Calculated properties

Calculations on tetragonal Nb5Mn4P4 (No. 87) with GGA-PBE yield a highest spin moment of any atom of 0.000 Bohr magnetons.
With GGA-PBEsol, we obtain for bcc In a DOS near EF (about ±0.2 eV) of 0.452 states/eV per atom, an avg. Fermi velocity vF of 15.25 10⁵ m/s, an elastic constant C11 of 42.57 GPa, an elastic constant C12 of 44.58 GPa and an elastic constant C44 of 11.31 GPa.
With HSE06@PBE, we obtain for cubic Ba2YNbO6 (No. 225) ((001)-plane biaxial strain: +0.75%) a theoretical band gap Eg of 4.82 eV. Experimentally, unstrained Ba2YNbO6 (Fm-3m) has a band gap of 3.8 eV (powder, diffuse reflectance).
With LAK, we obtain for cubic InTiF4 (No. 215) an atomic volume of 22.1 Å^3/atom.
With r²SCAN, we obtain for orthorhombic La4CoZnO8 (No. 65) a magnetic moment per atom of 0.00 Bohr magnetons per atom.
With GGA-PBEsol, we obtain for MgZn2Se3 (P3m1) a directionally averaged hole effective mass (harmonic mean) of 0.324 mₑ.
With HSE03, we obtain for tetragonal BaSnO2 (No. 99) ((001)-plane biaxial strain: -0.75%) a theoretical Eg^dir of 2.140 eV.
Calculations on trigonal ordered Ga0.5Al0.5As (No. 156) ((0001) in-plane biaxial strain of +2%, no out-of-plane cell relaxation) with GGA-PBEsol yield a theoretical band gap Eg of 0.46 eV.
Calculations on orthorhombic In3PSb2 (No. 44) (+1.5% strain applied along the [100] axis) with revPBE yield an atomic volume of 33.5 Å^3/atom.
Calculations on monoclinic In3AsSb2 (No. 8) (P1-type order, 50% pairs of dissimilar atoms) with SevenNet-l3i5 (machine-learned potential) yield an energy relative to the Imm2 ordering of 4.880 meV per atom.
Calculations on B1 GaN ((001)-plane biaxial strain: -3%) with HSE06@PBE yield a theoretical Eg^dir of 3.464 eV. In the lab, unstrained GaN (wurtzite, P63mc) shows a band gap of 3.4 eV (at Γ).
With GGA-PBEsol, we obtain for TaP (P-6m2) a DOS near EF (about ±0.2 eV) of 0.145 states/eV per atom.
With PET-OMat-S (machine-learned potential), we obtain for monoclinic Ni2PAsS2 (No. 4) an atomic volume of 14.8 Å^3/atom.
Calculations on rhombohedral Ru2N (No. 166) with PW91 yield a DOS near EF (about ±0.2 eV) of 1.089 states/eV per atom and an avg. Fermi velocity vF of 4.258 10⁵ m/s.
With revPBE, we obtain for trigonal GaAlCO (No. 156) a DOS near EF (about ±0.2 eV) of 0.093 states/eV per atom, a shear modulus (VRH average) of 55.83 GPa, a VRH Young's modulus of 141.9 GPa, an elastic constant C11 of 253.8 GPa, an elastic constant C12 of 122.1 GPa and an elastic constant C13 of 61.61 GPa.
Calculations on K2PbSiTe4 (C2/m) with r²SCAN yield a DOS near EF (about ±0.2 eV) of 0.442 states/eV per atom.